Within r²SCAN, a neutral S monovacancy (V$_{\mathrm{S}}$) in GaCu$_2$BS$_4$ (I$\bar{4}$) is found to have a net moment change per monovacancy (ΔM$_{vac}$) of 0.00 Bohr magnetons.

The (112) facet of palladium thallium sulfide (Pd$_5$TlS) (P4/mmm) was studied in r²SCAN, where its work function φ equals 4.64 eV.

Within r²SCAN+rVV10, against HSE06's band edges, the F interstitial (F$_{\mathrm{i}}$) in aluminum sulfide (AlS) (R3m) is found to have a position of the defect's donor level below E$_{CBM}$ of 0.30 eV, an acceptor ionisation energy (E$_A$ − E$_V$) of 1.91 eV and a distance of the deepest charge transition level from the closer band edge of 0.30 eV.

A dilute Pt solute in Sc8PtIn23 (P4/mmm) was studied in r²SCAN, where its dissolution energy of the dopant equals -1.33 eV, its dopant solution enthalpy ΔH$_{sol}$ at the solid solubility limit equals 0.46 eV, its solute misfit volume ΔV equals -18.1 Å3 and its solute-vacancy binding energy equals 0.04 eV.

The (0001) facet of manganese cobalt germanide (MnCo$_3$Ge$_2$) (P$\bar{3}$m1) was studied in BEEF-vdW, on RPBE's structures, where its adsorption energy ΔE_O calculated with the BEEF-vdW functional equals 0.75 eV.

Within HSE, Ba$_3$ScCO$_3$F$_7$ (Cmcm) is found to have a formation energy of -3.54 eV atom⁻¹.

CuSbTe (C2/m) was studied in RPBE (remark: on (100)), where its double-layer capacitance (RPBE) equals 10.9 μF/cm² and its RPBE potential of zero charge U$_{PZC}$ equals -0.91 V.

Interstitial Ag in MgMo2O7 (P21/c) was studied in r²SCAN, against HSE06's band edges, where its position of the defect's donor level below E$_{CBM}$ equals 0.81 eV, its acceptor ionisation energy (E$_A$ − E$_V$) equals 4.89 eV and its distance of the deepest charge transition level from the closer band edge equals 0.81 eV.

actinium plutonium oxide (Ac$_6$PuO$_{12}$) (R$\bar{3}$) was studied in r²SCAN, where its formation energy equals -3.52 eV atom⁻¹.

Within the study of adsorption in BEEF-vdW (on RPBE's structures), the (11$\bar{2}$0) facet of manganese cobalt silicide (Mn$_3$CoSi$_4$) (R3) (slab: large) is found to have a BEEF-vdW ensemble uncertainty in the N adsorption energy of 0.25 eV, a BEEF-vdW ensemble uncertainty in the O adsorption energy of 0.24 eV and a σ$_{BEEF}$-vdW(ΔE$_{ads}$(N) − ΔE$_{ads}$(O)) of 0.17 eV.

Within HSEsol, calcium manganese tin selenide (Ca$_7$MnSn$_4$Se$_{16}$) (C2/m) (remark: the magnetic order is undecided) is found to have a maximum local magnetic moment of 4.54 Bohr magnetons, a magnetisation μ$_{0M}$ of 0.08 T and a FM stabilisation energy against the most favourable competing order of -1 meV per magnetic atom.

BaSO4 (Pnma) was studied in r²SCAN, where its shear modulus equals 20 GPa and its elastic modulus (E) equals 54 GPa. Measurements on it find a shear modulus of 22.8 GPa (295 K, Voigt-Reuss-Hill average of measured elastic constants) and a Young's modulus of 57.8 GPa (barite, polycrystal, natural massive barite).

Within r²SCAN, erbium rhodium germanide (Er$_2$Rh$_{12}$Ge$_7$) (P$\bar{6}$) is found to have a formation energy of -0.75 eV atom⁻¹.

Within r²SCAN, the (10$\bar{1}$) facet of vanadium selenide (V$_5$Se$_4$) (C2/m) is found to have a surface energy γ of 0.56 J m-2.

zinc titanium nitride (ZnTiN$_2$) (R$\bar{3}$m) was studied in r²SCAN, where its calculated density equals 5.98 g/cm³, its E$_{compound}$ − E$_{competing}$ phases equals 112 meV per atom and its E$_{coh}$ equals 4.89 eV atom⁻¹.

lithium copper niobium oxide (Li$_{23}$CuNb$_8$O$_{32}$) (Cm) (gap: HSE06, wavelength: 589, thickness: 500) was studied in r²SCAN with independent particles and HSE06's gap, where absorption reaches 1 per μm, where its photon energy at which the absorption coefficient reaches 1 μm⁻¹ equals 3.46 eV.